Simulation summary

- orthorhombic ZrTiNb2N4 (space group #47): HSE06 density of states within about 0.2 eV of the Fermi level 0.384 states/eV per atom
- cubic VCr2 (space group #227): WC density of states within about 0.4 eV of the Fermi level 1.263 states/eV per atom
- orthorhombic CN (space group #58), uniaxial strain ∥ [010]: -1%: WC theoretical band gap 3.96 eV
- tetragonal ZnMoO4 (zinc molybdate) (space group #88): GW (G₀W₀@HSE06) theoretical smallest direct gap 3.783 eV; vs experiment: ZnMoO4 (P2/c): optical gap = 3.17 eV (at an unstated temperature, by optical absorption, on a powder of microcrystals)